We ran rev-vdW-DF2 on bismuth oxide in R$\bar{3}$c, rhombohedral and found that its V/N is 16.3 Å³ per atom. In experiments on Bi2O3 (P-421c), the volume is 16.88 Å³/atom (diffraction).